Relaxed structures from a DFT study of Rh on Zr's site in Pb2ZrTiO6 (R3m)

They can include metastable forms and reference structures, such as a clean host or a free molecule. Learned potentials proposed many of the starting structures, and made any amorphous part.

A periodic cell (O36Pb12RhTi6Zr5, charge -3, atomic moments summing to 2 μB), relaxed in r2SCAN with forces of up to 0.13 eV/Å left:
60
Lattice="5.7339 -6.621 -4.7477 -2.867 8.2762 -4.7477 5.7339 6.621 4.7477" pbc="T T T"
O 3.089 0.121 -7.602
O 3.973 2.625 -7.511
Ti 2.875 1.704 -6.229
O 5.506 -1.633 -5.258
O 4.401 1.007 -5.281
O 4.389 5.648 -5.265
O 1.511 5.927 -5.279
O 7.257 6.004 -5.25
O 2.662 3.31 -5.23
Pb 5.723 3.359 -4.8
Zr 5.726 0.01 -3.866
Zr 8.608 5.022 -3.887
Zr 2.846 4.985 -3.846
O 3.096 -3.198 -2.911
O 0.181 1.771 -2.872
O 5.952 1.776 -2.883
O 4.284 3.938 -2.861
O 6.993 4.3 -2.894
O 4.111 9.267 -2.862
O 7.129 -1.027 -2.84
O 4.119 -0.674 -2.837
O 1.233 4.31 -2.842
O 3.104 6.702 -2.82
O 1.492 8.79 -2.767
O 7.086 8.904 -2.801
Pb 5.865 -3.356 -2.463
Pb 8.63 1.64 -2.456
Pb -0.005 6.868 -2.504
Pb 5.719 6.675 -2.438
Pb 2.864 1.663 -2.274
Ti 2.866 -1.709 -1.515
Ti 8.619 -1.652 -1.481
Ti 5.767 3.344 -1.51
Ti -0.029 3.396 -1.505
Ti 2.825 8.278 -1.48
O 2.637 -0.122 -0.572
O 8.385 0.063 -0.555
O 10.108 2.349 -0.565
O 4.513 2.35 -0.588
O 1.418 2.703 -0.584
O 7.282 2.708 -0.553
O 4.431 7.636 -0.551
O 4.394 12.204 -0.574
O 5.544 4.99 -0.548
O 1.549 7.28 -0.495
O 7.247 7.283 -0.545
O 2.669 9.947 -0.538
Pb 5.611 0.083 0
Pb 0.156 0.159 -0.016
Pb 2.862 4.837 0.022
Pb 8.59 4.985 -0.046
Pb 5.719 9.927 -0.049
Rh 2.867 1.686 0.841
Zr 8.6 1.656 0.858
Zr 5.741 6.639 0.88
O 7.138 5.56 1.87
O 4.116 6 1.913
O 4.261 10.555 1.863
O 3.114 3.556 1.994
Pb 5.596 3.239 2.262

A periodic cell (O36Pb12RhTi6Zr5, charge -3, atomic moments summing to 2 μB), relaxed in r2SCAN with forces of up to 0.13 eV/Å left:
60
Lattice="5.7339 -6.621 -4.7477 -2.867 8.2762 -4.7477 5.7339 6.621 4.7477" pbc="T T T"
O 3.049 0.085 -7.579
O 4.041 2.52 -7.517
Ti 2.823 1.661 -6.204
O 4.379 0.945 -5.281
O 7.224 5.894 -5.277
O 5.553 -1.693 -5.214
O 2.729 3.286 -5.233
O 4.357 5.667 -5.223
O 1.452 5.902 -5.215
Pb 5.702 3.343 -4.772
Zr 5.695 -0.025 -3.859
Zr 8.591 5.003 -3.868
Zr 2.804 4.951 -3.848
O 5.904 1.758 -2.886
O 4.303 3.958 -2.872
O 7.005 4.237 -2.887
O 7.116 -0.953 -2.789
O 4.081 -0.734 -2.839
O 1.27 4.186 -2.8
O 3.106 6.673 -2.81
O 7.115 8.92 -2.759
O 4.124 9.228 -2.848
O 1.51 8.778 -2.739
Pb 6.083 -3.446 -2.494
Pb -0.089 6.954 -2.526
Pb 8.55 1.603 -2.428
Pb 5.633 6.602 -2.441
Pb 2.817 1.644 -2.28
Ti 2.895 -1.747 -1.508
Ti 8.611 -1.676 -1.464
Ti 5.73 3.302 -1.507
Ti -0.062 3.372 -1.499
Ti 2.802 8.244 -1.451
O 2.602 -0.14 -0.597
O 10.056 2.346 -0.559
O 4.455 2.353 -0.609
O 1.351 2.559 -0.565
O 5.547 4.973 -0.567
O 4.43 7.586 -0.552
O 4.345 12.179 -0.596
O 8.398 0.022 -0.525
O 7.237 2.628 -0.547
O 1.533 7.262 -0.468
O 7.245 7.274 -0.502
O 2.737 9.899 -0.501
Pb 5.656 0.054 0.026
Pb 0.199 0.183 -0.044
Pb 2.825 4.81 0.033
Pb 8.549 4.952 -0.027
Pb 5.648 9.88 -0.032
Rh 2.917 1.645 0.825
Zr 8.626 1.627 0.885
Zr 5.698 6.594 0.887
O 8.711 3.399 1.852
O 7.096 5.526 1.867
O 4.092 5.883 1.907
O 5.845 8.335 1.891
O 4.281 10.559 1.875
O 2.844 3.512 1.998
Pb 5.719 3.229 2.305

A periodic cell (O36Pb12RhTi6Zr5, charge -4, atomic moments summing to 0.9 μB), relaxed in r2SCAN with forces of up to 0.15 eV/Å left:
60
Lattice="5.7339 -6.621 -4.7477 -2.867 8.2762 -4.7477 5.7339 6.621 4.7477" pbc="T T T"
O 3.606 2.758 -7.76
Ti 2.899 1.72 -6.281
O 4.284 0.705 -5.258
O 7.125 5.594 -5.315
O 5.851 -1.724 -5.197
O 2.992 3.276 -5.196
O 1.371 5.707 -5.246
O 4.32 5.778 -5.222
Pb 5.698 3.349 -5.023
Pb 2.796 -1.408 -4.827
Zr 5.779 0.009 -3.862
Zr 8.615 5.047 -3.896
Zr 2.88 5.022 -3.829
O 1.381 4.034 -2.871
O 8.669 6.773 -2.876
O 4.312 8.896 -2.893
Rh -0.123 9.403 -2.869
O 4.244 -0.883 -2.821
O 5.778 1.732 -2.827
O 2.658 6.728 -2.797
O 1.895 9.364 -2.794
O 7.259 -0.829 -2.736
O 7.298 4.022 -2.689
O 4.402 4.211 -2.714
O 6.973 8.992 -2.562
Pb 5.936 -3.245 -2.496
Pb 8.449 1.813 -2.491
Pb 5.788 6.927 -2.524
Pb 0.073 6.751 -2.45
Pb 2.916 1.601 -2.282
Ti 5.738 3.419 -1.568
Ti 2.917 -1.726 -1.525
Ti 8.6 -1.605 -1.48
Ti -0.044 3.366 -1.54
Ti 2.903 8.295 -1.486
O 1.369 2.438 -0.704
O 2.797 -0.087 -0.603
O 4.38 2.503 -0.598
O 4.387 7.401 -0.627
O 4.288 12.396 -0.57
O 8.744 -0.078 -0.467
O 7.132 2.308 -0.528
O 10.05 2.478 -0.527
O 7.228 7.344 -0.522
O 1.446 7.539 -0.485
O 5.868 4.876 -0.43
O 3.053 9.861 -0.406
Pb 0.362 0.225 -0.288
Pb 5.556 0.373 -0.061
Pb 5.736 9.944 -0.052
Pb 2.835 4.363 -0.034
Zr 8.642 1.679 0.859
Zr 5.664 6.601 0.861
O 8.51 3.402 1.876
O 4.274 5.569 1.929
O 7.249 5.805 1.881
O 5.611 8.355 1.851
O 4.42 10.78 1.909
O 2.632 3.358 1.959
Pb 5.681 3.359 2.24

A periodic cell (O36Pb12RhTi6Zr5, charge -4, atomic moments summing to 0.9 μB), relaxed in r2SCAN with forces of up to 0.15 eV/Å left:
60
Lattice="5.7339 -6.621 -4.7477 -2.867 8.2762 -4.7477 5.7339 6.621 4.7477" pbc="T T T"
O 3.717 2.669 -7.733
Ti 2.89 1.664 -6.27
O 5.851 -1.705 -5.269
O 4.292 0.755 -5.262
O 7.121 5.618 -5.3
O 1.357 5.678 -5.252
O 2.991 3.292 -5.249
O 4.304 5.816 -5.229
Pb 5.755 3.219 -5.041
Pb 0.029 3.313 -4.804
Zr 5.777 -0.045 -3.883
Zr 8.615 5.011 -3.899
Zr 2.902 4.999 -3.849
O 4.239 -0.934 -2.857
O 1.408 3.982 -2.901
O 4.376 8.81 -2.909
Rh -0.002 9.394 -2.901
O 2.01 9.372 -2.87
O 7.271 -0.85 -2.786
O 5.776 1.682 -2.822
O 2.625 6.695 -2.796
O 8.663 6.719 -2.842
O 7.3 3.975 -2.719
O 4.418 4.203 -2.735
O 7.043 8.977 -2.649
Pb 5.96 -3.365 -2.496
Pb 8.429 1.689 -2.497
Pb 0.102 6.72 -2.49
Pb 5.798 6.887 -2.535
Pb 2.912 1.603 -2.295
Ti -0.053 3.342 -1.561
Ti 5.749 3.398 -1.588
Ti 2.927 -1.745 -1.532
Ti 8.607 -1.657 -1.488
Ti 2.917 8.279 -1.522
O 1.358 2.422 -0.703
O 2.81 -0.098 -0.631
O 8.733 -0.048 -0.553
O 4.375 2.497 -0.629
O 4.376 7.369 -0.64
O 4.286 12.406 -0.572
O 7.123 2.294 -0.532
O 10.04 2.507 -0.535
O 5.901 4.865 -0.458
O 7.205 7.381 -0.528
O 1.448 7.552 -0.48
O 3.044 9.863 -0.457
Pb 0.389 0.205 -0.268
Pb 5.584 0.351 -0.133
Pb 8.511 5.108 -0.061
Pb 2.841 4.362 -0.033
Zr 8.656 1.637 0.835
Zr 5.657 6.588 0.849
O 8.47 3.375 1.854
O 4.27 5.542 1.888
O 7.244 5.781 1.857
O 5.603 8.329 1.855
O 4.453 10.762 1.858
O 2.633 3.341 1.969
Pb 5.733 3.363 2.235

A periodic cell (O78Pb26RhTi13Zr12, charge -1), relaxed in r2SCAN:
130
Lattice="11.4679 -3.3105 4.7477 8.6009 1.6552 -9.4954 2.867 8.2762 9.4954" pbc="T T T"
O 9.95 2.443 -7.617
Ti 8.615 1.656 -6.244
O 7.177 0.802 -5.328
O 10.04 0.819 -5.315
O 12.917 0.845 -5.282
O 15.789 0.855 -5.319
O 8.606 3.295 -5.311
Pb 11.456 3.301 -4.766
Zr 11.485 -0.029 -3.86
Zr 17.218 0.004 -3.902
Zr 8.593 4.947 -3.859
O 13.002 -0.894 -2.858
O 15.707 -0.887 -2.874
O 18.707 -0.925 -2.876
O 5.742 1.748 -2.868
O 11.446 1.739 -2.869
O 17.203 1.746 -2.865
O 7.063 4.09 -2.86
O 10.123 4.077 -2.866
O 12.825 4.056 -2.872
Pb 8.602 1.575 -2.422
Pb 14.378 1.657 -2.417
Pb 11.429 6.622 -2.43
Ti 14.32 -1.65 -1.487
Ti 5.738 3.323 -1.503
Ti 11.474 3.289 -1.504
Ti 17.209 3.307 -1.502
O 2.829 0.003 -0.566
O 14.358 -0.01 -0.558
O 4.289 2.454 -0.58
O 12.919 2.463 -0.575
O 15.784 2.455 -0.559
O 18.651 2.489 -0.571
O 11.479 4.955 -0.568
O 17.186 4.965 -0.572
O 12.906 7.437 -0.567
O 10.057 7.451 -0.571
O 8.598 -0.024 -0.543
O 7.145 2.492 -0.532
O 10.064 2.48 -0.532
Pb 11.371 0.046 -0.016
Pb 17.163 0.015 -0.031
Pb 5.851 0.066 -0.02
Pb 8.609 4.845 -0.019
Pb 14.362 4.987 -0.019
Rh 8.605 1.652 0.681
Zr 2.904 1.644 0.904
Zr 14.315 1.668 0.901
Zr 11.45 6.582 0.877
O 7.156 0.814 1.83
O 10.056 0.804 1.824
O 8.618 3.327 1.832
O 11.457 -1.54 1.877
O 15.82 0.732 1.885
O 4.432 0.795 1.887
O 12.78 0.796 1.879
O 2.859 3.416 1.872
O 14.375 3.424 1.884
O 20.101 3.386 1.87
O 7.249 5.679 1.882
O 9.94 5.707 1.879
O 18.694 5.671 1.877
O 13.031 5.8 1.879
O 15.708 5.771 1.868
O 11.508 8.354 1.867
Pb 8.608 -1.27 2.208
Pb 6.067 3.11 2.215
Pb 11.127 3.112 2.206
Pb 14.401 -1.673 2.317
Pb 17.229 3.406 2.32
Pb 14.27 8.163 2.299
Pb 8.603 8.392 2.286
Ti 5.696 -0.032 3.274
Ti 11.518 -0.025 3.265
Ti 14.302 4.924 3.258
Ti 8.595 5.008 3.269
Ti 20.084 5.006 3.258
O 10.034 -0.814 4.169
O 12.901 -0.812 4.199
O 17.163 1.645 4.195
O 5.763 1.65 4.175
O 11.437 1.652 4.172
O 7.195 4.092 4.18
O 10.026 4.121 4.164
O 18.634 4.121 4.178
O 4.283 4.163 4.232
O 12.946 4.157 4.243
O 15.797 4.167 4.177
O 8.599 6.597 4.209
O 14.332 6.638 4.171
O 20.049 6.572 4.238
Pb 8.597 1.66 4.703
Pb 14.347 1.667 4.739
Pb 5.686 6.617 4.733
Pb 11.488 6.623 4.711
Pb 17.239 6.565 4.719
Zr 5.725 3.304 5.608
Zr 11.465 3.315 5.6
Zr 17.226 3.281 5.63
Zr 8.599 8.276 5.627
O 7.243 2.422 6.635
O 9.941 2.443 6.623
O 12.944 2.415 6.624
O 15.634 2.506 6.624
O 5.776 5.059 6.62
O 11.464 5.078 6.62
O 17.238 5.051 6.616
O 4.361 7.37 6.619
O 7.056 7.441 6.629
O 10.134 7.429 6.627
O 12.797 7.431 6.624
Pb 11.498 0.042 7.065
Pb 8.558 4.932 7.078
Pb 14.37 4.866 7.064
Ti 14.378 1.61 8.002
Ti 5.73 6.621 8.009
Ti 11.474 6.59 7.987
O 12.901 0.804 8.919
O 14.317 3.306 8.924
O 15.799 5.747 8.935
O 7.16 5.784 8.928
O 10.03 5.789 8.917
O 12.912 5.792 8.925
O 18.666 5.807 8.914
Pb 11.484 3.272 9.478
Pb 2.89 8.241 9.472
Zr 8.632 4.993 10.384
Zr 14.312 4.977 10.383
O 12.82 4.058 11.376
O 8.645 6.745 11.382

A periodic cell (O78Pb26RhTi13Zr12, charge +1, atomic moments summing to 1.9 μB), relaxed in r2SCAN:
130
Lattice="11.4679 -3.3105 4.7477 8.6009 1.6552 -9.4954 2.867 8.2762 9.4954" pbc="T T T"
O 9.982 2.423 -7.598
Ti 8.624 1.666 -6.236
O 7.161 0.834 -5.336
O 10.025 0.803 -5.303
O 12.921 0.857 -5.259
O 8.638 3.306 -5.308
Pb 11.397 3.322 -4.773
Zr 17.22 0.028 -3.897
Zr 11.48 -0.015 -3.848
Zr 8.586 4.975 -3.848
O 13.009 -0.883 -2.855
O 15.726 -0.902 -2.886
O 18.723 -0.908 -2.894
O 11.404 1.749 -2.855
O 5.702 1.754 -2.858
O 17.169 1.753 -2.855
O 7.085 4.072 -2.855
O 10.125 4.099 -2.87
O 12.827 4.051 -2.855
Pb 8.618 1.626 -2.453
Pb 14.419 1.65 -2.416
Pb 11.44 6.661 -2.427
Ti 14.325 -1.646 -1.483
Ti 5.74 3.335 -1.498
Ti 11.514 3.317 -1.525
Ti 17.213 3.326 -1.501
O 2.918 0.005 -0.557
O 8.648 0.028 -0.556
O 14.391 0.008 -0.564
O 4.305 2.481 -0.575
O 9.977 2.475 -0.559
O 12.876 2.457 -0.553
O 15.759 2.498 -0.558
O 18.641 2.477 -0.565
O 11.468 4.958 -0.566
O 17.21 4.983 -0.562
O 10.068 7.484 -0.561
O 12.916 7.456 -0.555
O 7.194 2.494 -0.544
Pb 5.769 0.01 -0.082
Pb 11.387 0.039 -0.045
Pb 17.168 0.028 -0.033
Pb 8.586 4.859 -0.045
Pb 14.384 4.975 -0.012
Pb 11.485 9.881 -0.018
Rh 8.616 1.662 0.703
Zr 2.91 1.63 0.915
Zr 14.314 1.661 0.905
Zr 11.43 6.573 0.884
O 7.3 0.879 1.718
O 10.094 0.952 1.74
O 8.72 3.294 1.749
O 5.84 -1.474 1.855
O 11.383 -1.511 1.876
O 4.527 0.848 1.863
O 12.787 0.772 1.883
O 15.85 0.783 1.893
O 2.891 3.403 1.879
O 14.377 3.431 1.886
O 20.091 3.417 1.885
O 7.251 5.642 1.877
O 9.934 5.693 1.885
O 18.734 5.745 1.875
O 13.038 5.833 1.889
O 15.722 5.782 1.88
O 11.521 8.353 1.872
Pb 11.203 3.156 2.232
Pb 14.462 -1.703 2.31
Pb 8.632 -1.586 2.298
Pb 5.764 3.289 2.305
Pb 17.183 3.389 2.322
Pb 14.184 8.112 2.28
Pb 8.598 8.436 2.292
Ti 5.66 -0.045 3.294
Ti 11.558 -0.042 3.288
Ti 14.306 4.927 3.274
Ti 8.59 5.03 3.284
Ti 20.08 4.985 3.253
O 7.202 -0.778 4.147
O 10.026 -0.771 4.156
O 12.906 -0.844 4.222
O 11.472 1.65 4.171
O 5.81 1.656 4.153
O 17.202 1.667 4.18
O 4.317 4.125 4.169
O 7.195 4.095 4.167
O 10.02 4.106 4.166
O 12.937 4.168 4.247
O 15.797 4.16 4.191
O 18.642 4.173 4.196
O 8.598 6.6 4.215
O 14.342 6.635 4.186
O 20.09 6.647 4.152
Pb 8.572 1.661 4.66
Pb 14.352 1.659 4.741
Pb 5.709 6.642 4.734
Pb 11.501 6.608 4.721
Pb 17.211 6.554 4.726
Zr 5.735 3.302 5.619
Zr 11.457 3.302 5.607
Zr 17.234 3.292 5.641
Zr 8.622 8.286 5.625
O 9.958 2.415 6.637
O 12.973 2.419 6.634
O 7.262 2.453 6.634
O 15.677 2.456 6.624
O 5.759 5.066 6.617
O 11.454 5.066 6.637
O 17.227 5.052 6.633
O 4.382 7.41 6.642
O 7.076 7.441 6.624
O 10.146 7.436 6.632
O 12.826 7.384 6.628
Pb 11.479 0.038 7.073
Pb 8.577 4.935 7.062
Pb 14.35 4.925 7.062
Ti 14.342 1.653 8.008
Ti 5.735 6.616 8.007
Ti 11.477 6.598 7.984
O 12.912 0.818 8.931
O 14.358 3.307 8.944
O 7.192 5.809 8.925
O 10.044 5.816 8.921
O 12.913 5.777 8.92
O 15.795 5.783 8.947
O 18.661 5.803 8.916
Pb 11.48 3.314 9.468
Zr 8.629 5.007 10.388
Zr 14.336 4.996 10.385
O 12.835 4.082 11.369

A periodic cell (O78Pb26RhTi13Zr12, charge +3, atomic moments summing to 1.8 μB), relaxed in r2SCAN:
130
Lattice="11.4679 -3.3105 4.7477 8.6009 1.6552 -9.4954 2.867 8.2762 9.4954" pbc="T T T"
O 10.024 2.326 -7.593
Ti 8.612 1.686 -6.231
O 9.962 0.721 -5.296
O 15.732 0.796 -5.331
O 7.1 0.949 -5.32
O 12.853 0.947 -5.251
O 8.723 3.319 -5.297
Pb 11.412 3.364 -4.768
Zr 17.212 0.058 -3.889
Zr 11.471 0.01 -3.832
Zr 8.572 4.973 -3.844
O 15.771 -0.976 -2.865
O 18.761 -0.794 -2.878
O 5.573 1.771 -2.864
O 10.18 4.228 -2.858
O 13.052 -0.764 -2.836
O 11.296 1.764 -2.829
O 17.057 1.777 -2.844
O 7.131 3.988 -2.831
O 12.873 3.979 -2.844
Pb 8.602 1.632 -2.462
Pb 14.382 1.678 -2.411
Pb 11.435 6.629 -2.427
Ti 14.319 -1.629 -1.467
Ti 5.704 3.348 -1.498
Ti 11.49 3.32 -1.501
Ti 17.197 3.326 -1.487
O 7.141 2.3 -0.566
O 18.582 2.413 -0.553
O 11.569 4.975 -0.565
O 9.975 7.366 -0.553
O 2.993 0.011 -0.542
O 14.464 0.022 -0.533
O 8.811 0.101 -0.546
O 12.821 2.405 -0.535
O 4.264 2.557 -0.545
O 9.892 2.636 -0.535
O 15.705 2.598 -0.533
O 12.848 7.552 -0.534
Pb 5.762 0.03 -0.079
Pb 11.405 0.007 -0.059
Pb 8.602 4.928 -0.067
Pb 17.179 0.017 -0.036
Pb 14.351 4.966 -0.014
Pb 11.484 9.896 -0.01
Rh 8.601 1.667 0.705
Zr 2.904 1.645 0.929
Zr 14.307 1.661 0.918
Zr 11.426 6.594 0.892
O 7.339 0.715 1.703
O 10.059 1.059 1.715
O 8.379 3.242 1.705
O 5.682 -1.482 1.888
O 11.26 -1.476 1.862
O 12.785 0.737 1.895
O 4.548 0.939 1.888
O 15.886 0.887 1.941
O 2.75 3.413 1.898
O 14.219 3.438 1.895
O 19.952 3.425 1.889
O 9.982 5.541 1.865
O 15.745 5.686 1.907
O 7.311 5.754 1.9
O 18.758 5.839 1.898
O 13.043 5.898 1.909
O 11.365 8.357 1.893
Pb 14.456 -1.739 2.309
Pb 8.587 -1.578 2.293
Pb 5.805 3.295 2.31
Pb 11.405 3.265 2.303
Pb 17.196 3.393 2.323
Pb 14.211 8.156 2.294
Pb 8.594 8.492 2.287
Ti 5.644 -0.035 3.302
Ti 11.556 -0.044 3.307
Ti 14.32 4.95 3.281
Ti 20.063 4.996 3.266
Ti 8.602 5.07 3.3
O 9.963 -0.698 4.147
O 9.958 4.01 4.147
O 12.846 -0.92 4.236
O 11.532 1.649 4.186
O 17.316 1.63 4.229
O 5.887 1.673 4.161
O 4.252 4.062 4.193
O 15.718 4.054 4.208
O 7.15 4.201 4.18
O 12.84 4.239 4.201
O 18.575 4.236 4.205
O 8.727 6.614 4.244
O 14.413 6.63 4.209
O 20.148 6.639 4.188
Pb 8.583 1.697 4.662
Pb 5.698 6.649 4.746
Pb 17.215 6.596 4.736
Pb 11.529 6.667 4.705
Pb 14.357 1.68 4.753
Zr 5.726 3.315 5.626
Zr 11.447 3.318 5.622
Zr 8.613 8.292 5.64
Zr 17.23 3.3 5.66
O 9.998 2.353 6.645
O 15.721 2.369 6.643
O 13.016 2.537 6.637
O 5.635 5.085 6.627
O 12.873 7.308 6.639
O 7.119 7.37 6.643
O 7.308 2.577 6.654
O 11.315 5.093 6.652
O 17.089 5.064 6.651
O 4.424 7.531 6.656
O 10.21 7.599 6.673
Pb 11.487 0.071 7.074
Pb 8.537 4.917 7.067
Pb 14.381 4.955 7.069
Ti 14.343 1.669 8.018
Ti 5.716 6.619 8.026
Ti 11.459 6.566 7.967
O 12.854 0.929 8.944
O 8.711 3.341 8.95
O 7.114 5.721 8.943
O 12.853 5.738 8.938
O 18.593 5.732 8.934
O 14.441 3.335 8.954
O 15.72 5.909 8.961
O 9.994 5.95 8.963
Pb 11.462 3.303 9.479
Zr 8.603 5.011 10.398
Zr 14.313 4.995 10.403
O 12.862 4.013 11.397

A periodic cell (O78Pb26RhTi13Zr12, charge -3, atomic moments summing to 2 μB), relaxed in r2SCAN:
130
Lattice="11.4679 -3.3105 4.7477 8.6009 1.6552 -9.4954 2.867 8.2762 9.4954" pbc="T T T"
O 9.864 2.577 -7.628
Ti 8.603 1.656 -6.242
O 7.231 0.733 -5.309
O 12.958 0.656 -5.317
O 10.103 0.935 -5.325
O 8.502 3.317 -5.315
Pb 11.5 3.32 -4.798
Zr 11.467 0.007 -3.872
Zr 17.203 -0.02 -3.858
Zr 8.608 4.965 -3.866
O 12.918 -0.995 -2.874
O 15.606 -0.763 -2.867
O 5.868 1.762 -2.866
O 11.664 1.773 -2.905
O 17.331 1.759 -2.88
O 10.054 3.989 -2.852
O 6.984 4.245 -2.907
O 12.739 4.265 -2.889
O 18.651 -0.98 -2.839
Pb 14.335 1.658 -2.456
Pb 11.465 6.674 -2.431
Pb 8.612 1.667 -2.274
Ti 14.334 -1.644 -1.486
Ti 5.705 3.34 -1.516
Ti 17.21 3.312 -1.493
Ti 11.508 3.356 -1.513
O 8.439 -0.1 -0.597
O 2.741 0.006 -0.566
O 14.224 0.02 -0.587
O 10.229 2.391 -0.598
O 15.865 2.367 -0.561
O 13.034 2.632 -0.602
O 18.716 2.589 -0.586
O 7.174 2.7 -0.607
O 17.091 4.948 -0.554
O 12.96 7.376 -0.576
O 10.096 7.558 -0.566
O 4.367 2.397 -0.53
O 11.366 4.989 -0.535
Pb 17.19 0.005 -0.033
Pb 5.912 0.132 0.011
Pb 11.285 0.095 0.006
Pb 8.625 4.798 0.013
Pb 14.356 4.992 -0.019
Rh 8.607 1.675 0.832
Zr 2.881 1.662 0.878
Zr 14.312 1.673 0.863
Zr 11.478 6.638 0.885
O 15.751 0.654 1.849
O 11.676 -1.608 1.939
O 4.24 0.63 1.946
O 12.732 0.932 1.868
O 3.006 3.415 1.881
O 14.489 3.424 1.864
O 20.184 3.406 1.875
O 7.182 5.627 1.864
O 18.678 5.643 1.866
O 12.945 5.659 1.871
O 15.652 5.87 1.887
O 9.905 5.969 1.94
O 11.601 8.408 1.87
O 10.097 0.51 1.983
O 6.874 0.927 1.992
O 8.85 3.544 1.989
Pb 14.286 -1.641 2.313
Pb 8.598 -1.448 2.279
Pb 5.906 3.24 2.278
Pb 11.322 3.218 2.272
Pb 17.214 3.355 2.295
Pb 8.625 8.221 2.314
Pb 14.393 8.312 2.313
Ti 11.435 -0.005 3.249
Ti 5.75 0.038 3.253
Ti 8.635 4.948 3.254
Ti 14.316 4.963 3.252
Ti 20.077 4.994 3.259
O 7.252 -0.726 4.194
O 13.005 -0.708 4.182
O 11.324 1.681 4.183
O 17.037 1.705 4.155
O 7.228 4.027 4.192
O 12.964 4.035 4.176
O 18.677 4.076 4.17
O 4.375 4.243 4.181
O 15.82 4.267 4.185
O 14.208 6.606 4.2
O 19.986 6.617 4.197
O 8.436 6.677 4.177
O 10.131 -0.953 4.26
O 5.564 1.637 4.267
O 10.113 4.32 4.265
Pb 11.472 -3.285 4.706
Pb 8.614 1.645 4.716
Pb 14.358 1.638 4.708
Pb 5.758 6.636 4.699
Pb 11.472 6.596 4.698
Pb 17.186 6.633 4.709
Zr 5.746 3.332 5.628
Zr 11.492 3.301 5.626
Zr 17.217 3.314 5.611
Zr 8.608 8.281 5.632
O 7.191 2.33 6.637
O 12.932 2.316 6.631
O 9.888 2.558 6.619
O 15.617 2.562 6.61
O 5.874 5.076 6.628
O 11.659 5.054 6.61
O 17.319 5.06 6.636
O 10.042 7.234 6.597
O 4.339 7.279 6.612
O 7.028 7.51 6.633
O 12.759 7.521 6.639
Pb 8.613 4.972 7.049
Pb 11.49 -0.009 7.058
Pb 14.374 4.949 7.051
Ti 14.376 1.645 7.995
Ti 5.757 6.635 8
Ti 11.483 6.587 7.978
O 12.978 0.736 8.933
O 14.25 3.306 8.922
O 10.087 5.635 8.895
O 15.839 5.686 8.934
O 7.218 5.869 8.929
O 12.968 5.878 8.957
O 18.678 5.921 8.952
Pb 11.481 3.316 9.473
Zr 8.625 4.991 10.368
Zr 14.343 4.979 10.375
O 12.785 4.159 11.371
O 8.759 6.728 11.363
